Simulation summary

Q: What does DFT-PBEsol give for tetragonal MgLaAuGe₂ [I-4m2] (remark: doubtful)?
A: The unscreened plasma frequency along c is 5.341 eV.

Q: What does HISS give for tetragonal CsRbGeBr₂Cl₂ [I4mm]?
A: The cell volume per atom is 36.5 Å3/atom.

Task: estimate the DFT-r2SCAN result for monoclinic Cs₃RbAu₂P₂ [Pm].
Answer: calculated minimum vertical band gap 1.075 eV

Q: What does AM05 give for orthorhombic InGa₂AuAs₄ [Pmm2]?
A: The density of electronic states g(E) within roughly 0.2 eV on either side of the Fermi level is 0.327 states/eV per atom.

Task: estimate the DFT-r2SCAN result for tetragonal NiPt₂Fe [P4/mmm] (remark: doubtful: the cell and its end members may not have kept one structure).
Answer: mixing energy relative to Ni₃Fe and Pt₃Fe in the Pm-3m structure -68.15 meV atom⁻¹

Task: estimate the PET-OMat-S+D3(BJ) (machine-learned potential) result for monoclinic BiPS₂I₂ [Pm] (remark: without LO-TO splitting).
Answer: ω_max(Γ) 406 cm-1

Task: estimate the DFT-r2SCAN result for cubic Rb₂SeCl₆ [Fm-3m].
Answer: cell volume per atom 28.3 Å3/atom
When it is measured, the volume is 27.59 Å³/atom (diffraction).

Q: What does PET-OMAD-S (machine-learned potential) give for trigonal VMo₂AlN₄ [P3m1]?
A: The formation energy per atom is -0.76 eV per atom.

Q: What does rev-vdW-DF2 give for rhombohedral Li₂SnI₆ [R-3] (remark: doubtful)?
A: The orientationally averaged effective hole mass (harmonic average) is 0.818 m_0.

Q: What does DFT-PBEsol give for hexagonal MoRu₃Co₂ [P-6m2]?
A: The density of electronic states g(E) within roughly 0.2 eV on either side of the Fermi level is 1.081 states/eV per atom, the spin polarization near E_F is -0.38 %, the VRH shear modulus G is 142.1 GPa, the modulus of elasticity (Hill average) is 366.3 GPa, the elastic stiffness constant C11 is 479.0 GPa and the elastic stiffness constant C12 is 203.6 GPa.

Q: What does DFT-PBEsol give for monoclinic Rb₂Be₂BrCl₅ [Cm]?
A: The average electron effective mass is 0.43 m_0.

Task: estimate the rVV10 result for hexagonal HfVSe₂Te₂ [P-6m2] (at the lattice parameters of HfMoSe₂Te₂) (remark: without LO-TO splitting).
Answer: ω_max(Γ) 285 cm-1

Q: What does MGGAC give for hexagonal FrMnBr₃ [P6₃/mmc] (remark: not the ground state)?
A: The average electron effective mass is 1.66 m_0.

Q: What does PET-OMat-S (machine-learned potential) give for tetragonal BaIn₂Ga₂ [I4/mmm] (external pressure of 6 GPa)?
A: The cell volume per atom is 24.0 Å3/atom.

Task: estimate the SevenNet-0 (machine-learned potential) result for monoclinic Pb₂HfGeN₄ [Cm].
Answer: formation energy per atom -0.27 eV per atom

Task: estimate the r²SCAN+D3(BJ) result for monoclinic Al₂Te₃ [Cc] (external pressure of 2 GPa).
Answer: lowest ω_opt(Γ) (< 0 if imaginary) 45.71 cm-1, direction-averaged optical dielectric constant 7.673 and directionally averaged long-wavelength refractive index 2.770

Task: estimate the DFT-r2SCAN result for orthorhombic K₂AuBr₂Cl₂ [Cmmm] (biaxially strained by -1.5% in the (001) plane).
Answer: longest K–neighbour distance in the first coordination sphere 3.389 Å and strain perpendicular to the (001) plane 0.886 %

Task: estimate the DFT-r2SCAN result for triclinic Sb₄O₇ [P-1].
Answer: lowest ω_opt(Γ) (< 0 if imaginary) 33.57 cm-1, direction-averaged optical dielectric constant 4.833 and directionally averaged long-wavelength refractive index 2.198

Q: What does DFT-r2SCAN give for monoclinic PdTaNbS₄Se₂ [Cm] (remark: doubtful: it includes the strain energy of another functional's geometry)?
A: The formation energy per atom is -0.93 eV per atom.

Q: What does SevenNet-0 (machine-learned potential) give for cubic InPO₄ [F-43m]?
A: The VRH shear modulus G is 13.46 GPa, the modulus of elasticity (Hill average) is 38.40 GPa, the elastic stiffness constant C11 is 95.07 GPa, the elastic stiffness constant C12 is 82.04 GPa, the elastic stiffness constant C44 is 21.79 GPa and the Poisson's ratio ν_H in the Hill approximation is 0.426.

Q: What does DFT-r2SCAN give for cubic Sn₃As₄ [P-43m]?
A: The lattice parameter a is 5.815 Å, the D_calc is 5.539 g/cm3 and the ⟨d_NN⟩ is 2.653 Å.

Task: estimate the DFT-HSE06 result for tetragonal RuPt₄ [I4/m] (remark: without LO-TO splitting).
Answer: ω_max(Γ) 183 cm-1

Task: estimate the PET-OMat-S+D3(BJ) (machine-learned potential) result for RbBiSTe [R3m] (remark: without LO-TO splitting).
Answer: ω_max(Γ) 210 cm-1

Q: What does DD-r²SCANH give for tetragonal KHI₂ [I4/mcm] ((001) in-plane biaxial strain of +3%, no out-of-plane cell relaxation)?
A: The calculated VBM–CBM gap is 5.97 eV.

Task: estimate the DFT (LDA) result for monoclinic Sc₃BrCl₂I₆ [Cm] (remark: doubtful: it includes the strain energy of another functional's geometry).
Answer: mixing energy relative to ScBrI₂ and ScClI₂ in the Cm structure 0.061 meV atom⁻¹

Q: What does vdW-DF3-opt2 give for tetragonal MgCd₂Sn₂Te₅ [I-4m2]?
A: The cell volume per atom is 38.4 Å3/atom.

Q: What does HISS+SOC give for hexagonal Ni₆GeSi₂ [P-6] (at the lattice parameters of Pd₆GeSi₂)?
A: The calculated VBM–CBM gap is 0.00 eV.

Q: What does DFT-PBEsol give for rhombohedral KLi₂As [R3m]?
A: The formation energy per atom is -0.57 eV per atom.

Task: estimate the HISS result for trigonal Sc₂CH₂ [P-3m1] (at the lattice parameters of Sc₂CF₂).
Answer: calculated minimum vertical band gap 1.952 eV

Task: estimate the DFT-PBEsol result for orthorhombic HfGe₃O₈ [Cmmm] (remark: without LO-TO splitting).
Answer: ω_max(Γ) 825 cm-1

Q: What does vdW-DF3-opt2 give for Ga2Al2P3Sb [Cmm2]?
A: The average electron effective mass is 0.16 m_0.

Q: What does DFT-r2SCAN give for hexagonal NaTlSe₂ [P-6m2]?
A: The cell volume per atom is 29.2 Å3/atom.